According to DFT-PBE, Pb4C3Ge (space group P-4m2) (at 4 GPa) has a calculated E_g of 0.0 eV.

According to RPBE, Mg2ZrSiO6 (space group R3) has a calculated E_g of 4.7 eV.

According to DFT-PBE, antiperovskite AlGd₃C has a calculated E_g of 0.0 eV.

At the PBE0 level, monoclinic PbGeSSe (space group Pm) ((001) in-plane biaxial strain of -1.2%) shows a calculated E_g of 1.7 eV.

At the GW (G0W0@PBE) level, rhombohedral potassium metaniobate shows a calculated E_g of 3.8 eV.

At the DFT-HSE06 level, orthorhombic YScMgO₄ (space group Aem2) (pressure: 6 GPa) shows a calculated E_g of 5.3 eV.

According to HSE06@PBE, monoclinic hafnium(IV) oxide ((010) in-plane biaxial strain of -1%) has a calculated E_g of 5.9 eV. Experiment gives unstrained HfO2 (monoclinic, P21/c) a band gap of 5.7 eV.

According to DFT-PBEsol, orthorhombic ZnMgSiO₄ (space group I2₁2₁2₁) (strained +1.5% in shear between [010] and [100]) has a calculated E_g of 3.4 eV.

According to HSE06@PBE, 14H-carborundum has a calculated E_g of 2.7 eV. Experiment gives SiC (2H) a band gap of 3.33 eV (low temperature).

According to DFT-HSE06, Sc2InN3 (space group P-3m1) (+2% uniaxial strain along [0001], other dimensions held) has a calculated E_g of 2.0 eV.

At the PBE0@PBE level, orthorhombic LiYS₂O₈ (space group Amm2) shows a calculated E_g of 8.0 eV.

According to DFT (LDA), trigonal Al₄TeSe₂S (space group P3m1) (-1.6% uniaxial strain parallel to [11̄00]) has a calculated E_g of 0.2 eV.

According to DFT (LDA), orthorhombic InB₃N₄ (space group Pmm2) (remark: doubtful: so small a gap may close between the k-points) has a calculated E_g of 0.0 eV.

At the DFT-PBE level, TiTaWVC2 (space group Pm) (+2.25% uniaxial strain along [100]) shows a calculated E_g of 0.0 eV.

At the PBE0@PBE level, trigonal Mg₂SSe (space group P3m1) (+2% uniaxial strain parallel to [0001]) shows a calculated E_g of 4.4 eV.

According to DFT-PBE, an isolated sheet of WTaSe₄ has a calculated E_g of 0.0 eV.

According to HSE06@PBE, tetragonal Hf₂BiKO₆ (space group P4/mmm) has a calculated E_g of 3.7 eV.

According to MS2, Cd2SSe (space group P3m1) has a calculated E_g of 1.0 eV.

According to HSEsol, Mn2SeTe (space group R3m) (no spin) has a calculated E_g of 0.0 eV. Experimentally, Mn2SeTe (alloy, P63mc) has a band gap of 2.7 eV (film, UV-visible optical transmission).

At the HSE06@PBE level, Sr2MgGe2O7 (space group P-421m) (+1% uniaxial strain along [001]) shows a calculated E_g of 5.5 eV.

At the DFT-PBE level, trigonal MgSr₂BaGe₂O₈ (space group P3̄m1) ((0001) in-plane biaxial strain of -4.5%) shows a calculated E_g of 3.9 eV.

According to DFT (LDA), 1T'-TaTe2 (space group C2/m) (+2% uniaxial strain along [100], other dimensions held) has a calculated E_g of 0.0 eV. In the lab, unstrained TaTe2 (C2/m) shows a band gap of 0 eV (metallic, no gap).

According to DFT (LDA), rhombohedral Sn₄S₅Se₃ (space group R3m) (-1.5% uniaxial strain parallel to [11̄00]) has a calculated E_g of 0.3 eV. When unstrained SnS1.25Se0.75 (alloy, P-3m1) is measured, the optical gap is 1.71 eV (300 K, piezoreflectance).

According to WC, Ca3AsBi (space group Pm-3m) has a calculated E_g of 0.0 eV.

At the HSE06@PBE level, baddeleyite (zirconium(IV) oxide) shows a calculated E_g of 5.6 eV. When ZrO2 (P21/c) is measured, the band gap is 5.5 eV.

At the DFT-PBE level, alpha-trisilicon tetranitride shows a calculated E_g of 4.7 eV. In experiments on Si3N4 (P31c), the optical gap is 5.6 eV (powder, diffuse reflectance edge).

At the DFT-r2SCAN level, monoclinic hafnium zirconate (space group Pc) ((100) in-plane biaxial strain of +2%) shows a calculated E_g of 4.3 eV.

According to GW (G0W0@PBE), trigonal GaInSe₂ (space group P3̄m1) ((0001) in-plane biaxial strain of +1.2%) has a calculated E_g of 0.9 eV.

At the PBE0@PBE level, orthorhombic Ga₂InN₃ (space group Cmc2₁) shows a calculated E_g of 2.8 eV.

According to GW (G0W0@PBE), orthorhombic ditantalum pentoxide (space group Cmmm) (input structure in space group P2/m) has a calculated E_g of 3.4 eV. As measured, Ta2O5 (phase not stated) has a band gap of 4.0 eV (approximate).

At the DFT (LDA) level, orthorhombic Sn₅S₂Se₂Te (space group Imm2) ((010) in-plane biaxial strain of +1.5%) shows a calculated E_g of 0.0 eV.

At the HSE06@PBE level, monoclinic SnCdO₂ (space group P2₁/m) shows a calculated E_g of 1.1 eV.